Computed values

With r²SCAN, we obtain for CSiO4 [P-6m2] (remark: doubtful) a harmonic mean of the directional hole effective masses of 1.915 mₑ. With GW (G0W0 from PBE), we obtain for Cs5Cl4I [P4/mmm] a theoretical bandgap energy of 6.32 eV. Calculations on tetragonal Al2PAs [No. 115] ([110] axis strained uniaxially by -1%) with PBE yield an energy relative to the unstrained structure of 0.558 meV atom⁻¹ and a uniaxial stress σ (positive in tension) of -0.771 GPa. Calculations on pre-perovskite PbTiO3 [I4/m] with r²SCAN yield an average volume per atom of 14.7 A^3/atom. Measurements on PbTiO3 (I4/m) find a volume of 14.65 Å³/atom (293 K, diffraction). With HSE06, we obtain for Sr3V2O8 [R-3m] (+2.4% uniaxial strain along [0001]) a theoretical min. direct gap of 5.397 eV. As measured, unstrained Sr3V2O8 (rhombohedral, R-3m) has an optical gap of 3.85 eV (fundamental absorption boundary, optical absorption). With PBE+U, we obtain for orthorhombic Eu2CrC4 [No. 72] an enthalpy of formation of 0.11 eV per atom. Calculations on rhombohedral Li4TaBiNb2O12 [No. 146] ([0001] axis strained uniaxially by -3%) with r²SCAN+D3(BJ) (remark: doubtful) yield a harmonic mean of the directional hole effective masses of 6.887 mₑ. Calculations on trigonal Al4Se3S [No. 156] with PBE+D3(BJ) yield an electron band mass of 0.48 mₑ.